Computed values

Calculations on Cs5AuO2Te (P4/mmm) with LAK yield a median photon energy hν for optical transitions of 5.809 eV.
Calculations on SrCaAl2O5 (Cm, no. 8) with PBEsol yield a median photon energy hν for optical transitions of 9.944 eV.
Calculations on IrRe3 (Pm-3m, no. 221) with PBEsol yield a V/N of 14.4 Å³/atom.
Calculations on Al5P2Bi3 (Imm2, no. 44) with HSE06 yield a calculated energy band gap of 0.52 eV.
With PBEsol, we obtain for Zr5S4 (I4/m, no. 87) ((001) in-plane biaxial strain of -0.75%) a mean density of states in a window of roughly ±0.2 eV centred on E_F of 0.695 states/eV per atom, an energy relative to the unstrained structure of 1.104 meV/atom and a mean in-plane stress σ_∥ (positive = tensile) of -1.244 GPa.
With r2SCAN, we obtain for CuCoRhF6 (P312, no. 149) (↑↑↓) a net magnetic moment μ of 0.11 Bohr magnetons per atom.
Calculations on MoCl3 (Pm-3m) (at 0.5 GPa) with r2SCAN yield a V/N of 27.0 Å³/atom. In the lab, MoCl3 (C2/c) at ambient pressure shows a volume of 22.32 Å³/atom (diffraction).
Calculations on BaRuPF (P4/nmm, no. 129) (-1% strain applied along the [100] axis) with MS-PBEl yield a mean density of states in a window of roughly ±0.2 eV centred on E_F of 0.235 states/eV per atom.
Calculations on B5NPAs3 (Imm2) with r2SCAN yield a m_e* of 0.32 m_e.
With SevenNet-0 (machine-learned potential), we obtain for Lu2SbO2 (I4/mmm, no. 139) a softest optical mode frequency at q = 0 (negative if unstable) of 41.44 cm-1.
Calculations on WMo4Si3 (I4/mcm) with LDA yield a V/N of 13.9 Å³/atom.
Calculations on W4ReMo3Sn4 (Amm2, no. 38) ((100) in-plane biaxial strain of -1.5%) with r2SCAN+SOC yield a mean density of states in a window of roughly ±0.4 eV centred on E_F of 0.391 states/eV per atom.
With GAM, we obtain for ordered Cs2Tl2Te2Se0.5S0.5 (P-1, no. 2) ((001) plane strained biaxially by -2.25%, remaining dimensions unchanged) an energy relative to the unstrained structure of 4.770 meV/atom and a mean in-plane stress σ_∥ (positive = tensile) of -0.693 GPa.
Calculations on ZrAu2Al (Fm-3m, no. 225) with HSE06 yield a mean density of states in a window of roughly ±0.2 eV centred on E_F of 0.258 states/eV per atom.
Calculations on V4RhPt (F-43m, no. 216) with r2SCAN yield a V/N of 13.4 Å³/atom.
With PBEsol, we obtain for SrVF6 (R-3m) (on the lattice of BaVF6) a largest on-site spin moment of 0.951 Bohr magnetons.
Calculations on BaPbTeO6 (P312, no. 149) with DD-PBE0 yield a calculated minimum vertical band gap of 4.173 eV.
With PBEsol, we obtain for ZrFeH (Pmma, no. 51) a net magnetic moment μ of 0.32 Bohr magnetons per atom.
With rSCAN, we obtain for ordered CaHf0.5Ti0.5O3 (P4/mbm, no. 127) (remark: doubtful: it includes the strain energy of another functional's geometry) a ΔE vs. I4/m order of 3.958 meV/atom.
Calculations on Ba3FeSn2O9 (P-3m1) (+1.6% uniaxial strain along [11-20], other dimensions held) with HSE06 yield a calculated energy band gap of 0.00 eV.
With SevenNet-l3i5 (machine-learned potential), we obtain for VSi2C3 (Cm, no. 8) a softest optical mode frequency at q = 0 (negative if unstable) of 129.7 cm-1.
Calculations on C22H8S6 (P-1, no. 2) (at a pressure of 1 GPa) with r2SCAN+D3(BJ) yield a hole conductivity effective mass (directional harmonic mean) of 2.512 m_e.
Calculations on SrCaSnP2 (Cmc2_1, no. 36) (lattice fixed to that of SrCaZnP2) with HSE06 yield a calculated energy band gap of 0.21 eV.
Calculations on KMgBiI6 (P312, no. 149) with PBEsol yield a Voigt–Reuss–Hill shear modulus of 4.44 GPa, an isotropic Young's modulus in the Voigt–Reuss–Hill (VRH) scheme of 11.74 GPa, an elastic stiffness c11 of 24.17 GPa, an elastic stiffness c12 of 12.62 GPa and an elastic stiffness c13 of 7.78 GPa.
Calculations on CoAu2AgIn (P3m1) with PBEsol yield a ΔH_f of 0.14 eV/atom.
Calculations on Ti6RuRh (I4/mmm) (on the lattice of Zr6RuRh) with r2SCAN yield a mean nearest-neighbour (NN) spacing of 2.900 Å and an average distance from the Ti site to its first coordination shell of 3.158 Å.
Calculations on TlPbI3 (Cmcm, no. 63) ((001) in-plane biaxial strain of +1.2%) with LAK (remark: doubtful) yield a hole conductivity effective mass (directional harmonic mean) of 0.787 m_e.
Calculations on AgInP2SeS5 (P1, no. 1) with PET-MAD-S 1.6+D3(BJ) (machine-learned potential) (remark: without LO-TO splitting) yield a highest phonon wavenumber at q = 0 (without LO–TO splitting) of 539 cm-1.
Calculations on Au3AgPb4 (R3m, no. 160) with PBEsol yield a crystal density of 13.52 g cm⁻³, a mean nearest-neighbour (NN) spacing of 2.916 Å, a lattice parameter a of 9.072 Å, a c-axis lattice parameter of 7.896 Å and an average distance from the Pb site to its first coordination shell of 3.011 Å.
Calculations on C2H6Zn (P21/c) (at 1 GPa) with r2SCAN+rVV10 yield a m_e* of 1.77 m_e.
Calculations on Ru2Ni3Al3Si2 (Amm2) (+1% biaxial strain in the (001) plane) with r2SCAN yield a longest Al bond length in the first coordination shell of 2.952 Å and a (001) out-of-plane strain of -0.755 %.
With r2SCAN, we obtain for Ca2PbCl6 (P-31m) (remark: doubtful: it includes the strain energy of another functional's geometry) a ΔH_f of -2.25 eV/atom.